Calculated properties

Within r2SCAN+rVV10, monoclinic Ag16AuS16Sn7Te8 in Cm is found to have a net spin moment of 0.00 μB/atom.

Within derived from HSE06, and from the study of doping limits (r2SCAN, against HSE06's band edges), trigonal N3Sc2Y in P-3m1 is found to have an energy difference between the n-type and p-type doping limits of 3.00 eV.

A neutral vacancy on the O sublattice (V_O) in tetragonal Ag2BaO2 in I41/amd was studied in HSE, where its total magnetic moment change ΔM upon vacancy formation equals 0.00 Bohr magnetons.

Within r²SCAN, a (012) slab of orthorhombic AlRh6Ti5 in Immm is found to have a work function Φ of 3.76 eV.

The (0001) surface of 1T-NiTe2 in P-3m1 was studied in r²SCAN, where its ΔE_O* (r2SCAN) equals 1.90 eV.

Within r²SCAN, cubic NTlY3 in Pm-3m is found to have an energy cost of the most favourable interchange of two atoms of different species of 5.69 eV.

Within r2SCANh, monoclinic Bi3GaO36Ta12 in Cm (nonmagnetic calculation) is found to have an E_form of -2.77 eV atom⁻¹.

Within r2SCAN+rVV10, against HSE06's band edges, As replacing S (As_S) in tetragonal SO2F2 (sulfuryl fluoride) in P41212 is found to have a position of the defect's donor level below E_CBM of 7.63 eV, an acceptor ionisation energy (EA − EV) of 3.54 eV, a distance of the deepest charge transition level from the closer band edge of 3.54 eV, a peak emission energy Eem of the defect of 3.85 eV and a classical capture barrier of 3.95 eV.

An interstitial Ru atom (Ru_i) in orthorhombic Bi6Ca4O13 in Amm2 was studied in r2SCAN, against HSE06's band edges, where its position of the defect's donor level below E_CBM equals 0.85 eV, its distance of the deepest charge transition level from the closer band edge equals 1.27 eV and its acceptor ionisation energy (EA − EV) equals 2.47 eV.

monoclinic Hf2LiNa3S6 in C2/m was studied in HSE, where its calculated bandgap equals 2.99 eV.

Within HSE, Pb27Ti2IrO33 in P1 is found to have a calculated bandgap of 1.34 eV.

hexagonal GST in P-3m1 was studied in r2SCAN+rVV10, where its V/N equals 30.3 Å³ per atom.

CeSbS in P4/nmm (face: (0 0 1)) was studied in r2SCAN+rVV10, where its surface energy of the most stable (001) termination equals 0.83 J m⁻² and its electron work function ϕ of the (001) facet in its energetically favoured termination equals 4.37 eV.

Within GGA-PBEsol, a (150) slab of orthorhombic NZnZr2 in Cmcm is found to have an E_surf of 1.72 J m⁻².

CdZn3O4 in P3m1 was studied in r²SCAN, where its electron effective mass for density of states calculations equals 0.15 m0, its hole density-of-states effective mass equals 4.17 m0, its minimum energy separation to the next conduction band for states near the CBM equals 2.35 eV, its electron effective mass in the lightest direction equals 0.16 m0, its largest principal value of the conduction-band effective mass tensor equals 0.17 m0 and its splitting between the spin-up and spin-down conduction band minima equals 0.00 eV.

Within r²SCAN, a neutral vacancy on the O sublattice (V_O) in triclinic B2BaNa4O30Si10Ti2 in P-1 is found to have a total magnetic moment change ΔM upon vacancy formation of 0.00 Bohr magnetons.

Within an optimally tuned hybrid with spin-orbit coupling, orthorhombic Se4SnSr2 in Ama2 is found to have a calculated bandgap of 3.38 eV.

Measurements on CaTiO3 (Pnma) find a band gap of 3.4 eV (single crystal). Within r2SCANh, orthorhombic calcium titanate is found to have a calculated bandgap of 3.68 eV.

Within r2SCAN+rVV10, a (001) slab of monoclinic SnTe5 in P2/m is found to have an E_surf of 0.25 J m⁻².

Within RPBE, a (001) slab of tetragonal PdSb3Zr2 in P-4m2 (remark: on (001), nearest to Sb and Zr) is found to have an Ea(H2(g) dissociative adsorption, RPBE) of 1.10 eV, an ETS for H2 dissociation in RPBE of 1.10 eV and a final-state energy EFS for H2 dissociation (adjacent fragments, RPBE) of 0.61 eV.

An interstitial H atom (H_i) in hexagonal As3MgRh6Si in P-6m2 was studied in r²SCAN, where its H binding energy (one added atom) equals -0.52 eV, its V(host + one H atom) − V(host) equals 2.7 Å³ and its Δμ_tot of the cell upon incorporation of a single H atom equals 0.00 Bohr magnetons.

Within r²SCAN, a (10-1) slab of monoclinic As2MnRu in P21/m (remark: on (10−1), with the saddle 0.04 eV below the gas) is found to have a r²SCAN barrier height Eb for dissociative chemisorption of gaseous H2O of 0.00 eV.

orthorhombic O7Sc2Sn2 in Pmmn was studied in HSE, where its calculated bandgap equals 2.88 eV.

A neutral vacancy on the Se sublattice (V_Se) in wurtzite-stannite Ag2HgSe4Sn was studied in r2SCAN+rVV10, where its total magnetic moment change ΔM upon vacancy formation equals 0.00 Bohr magnetons.

rhombohedral BiSiTe3 in R-3 was studied in the study of doping limits (r2SCAN+rVV10, against HSE06's band edges), where its p-type doping limit relative to the valence band maximum equals -0.36 eV.

CuInTeS in Cc was studied in r2SCAN+rVV10 (remark: no self-trapped carrier was found), where its self-trapped hole (STH) binding energy equals 0.00 eV.

Within r2SCAN+rVV10, PbGe3S4 in Pm is found to have an E_form of -0.36 eV atom⁻¹.

Within a learned potential (on structures that it relaxed and DFT didn't), RbSc3Te4 in P63/mmc (ion: Rb, by: vacancy, directions: 1) is found to have an Em(V_Rb) along the lowest-barrier path (MLIP) of 0.26 eV.

monoclinic SnTe2Y3 in C2/c was studied in r2SCAN+rVV10, where its D_calc equals 6.02 g/cm³, its E_hull (compound itself excluded from the hull) equals -17 meV/atom, its cohesive energy equals 5.01 eV atom⁻¹ and its total density of states (TDOS) at EF equals 0.31 per eV per atom.

Within r2SCAN+rVV10, trigonal GaSe3Si in P-31m is found to have a shear modulus of elasticity of 19 GPa and a Young's modulus of 49 GPa.

Within r²SCAN, the (11-23) surface of SrSc2O in R-3m is found to have a work function Φ of 2.56 eV.

Within HSE06 with spin-orbit coupling where it matters, averaged at 300 K, over all directions, monoclinic Cu2GaInSe2Te2 in C2 is found to have a HSE06 mean hole effective mass mh* of 0.40 m0.